Simulation summary

3R-MoS2 in R3m; non-SCC DFTB+LJ (tight binding); computed band gap: 1.75 eV
B-V2O5 in C2/c, +1.5% shear strain between [001] and [010]; DD-PBE0; computed band gap: 2.36 eV [measured: unstrained V2O5 (Pmmn): band gap = 2.3 eV]
Zn4TeSeCl4 in C2/m, No. 12; HSE06+D3(BJ) (remark: doubtful: it relaxed to a cell whose proportions differ from the given one's by over 8%); computed band gap: 0.28 eV
CaIr2SiP in I4mm, on the lattice of CaCo2SiP; HSE06 hybrid DFT; computed band gap: 0.00 eV
In2Al4P5As in P3m1, on the lattice of In2Al4P5Sb; optB88-vdW; computed band gap: 1.24 eV
SrBrI in P4/nmm, No. 129; revM11; computed band gap: 9.20 eV [measured: SrBrI (Pnma): optical gap = 5.7 eV (78 K)]
PtZrHfSe6 in P3m1, No. 156, (0001) biaxial strain, ε = +0.5%; HSE06 hybrid DFT; computed band gap: 0.56 eV
vanadium-gallium (V3Ga) in Pm-3n, No. 223, fixed Nb3Ga cell; HSE06 hybrid DFT; computed band gap: 0.00 eV [measured: unstrained V3Ga (phase not stated): band gap = 0 eV (a metal, no gap)]
AlGaSc2N4 in C2/m, No. 12, at a pressure of 2 GPa; DD-r²SCANH; computed band gap: 2.34 eV
BaSWO6 in P3, No. 143; GGA-PBEsol; computed band gap: 3.16 eV
TaAl2LiO6 in Pnnm, No. 58; mBJ; computed band gap: 5.13 eV
carbon monoxide (CO) in P213, No. 198; rVV10; computed band gap: 5.74 eV